Simulation summary

| crystal | case | theory | mean atomic volume [A^3/atom] | experimental value |
|---|---|---|---|---|
| cubic InN | - | PET-OMAD-S+D3(BJ) (machine-learned potential) | 15.2 | InN (P63mc): volume = 15.39 Å³/atom (diffraction) |
| umangite (Cu3Se2) | -1% biaxial strain in the (001) plane | PET-MAD-S 1.6 (machine-learned potential) | 17.2 | unstrained Cu3Se2 (P-421m): volume = 17.54 Å³/atom (diffraction) |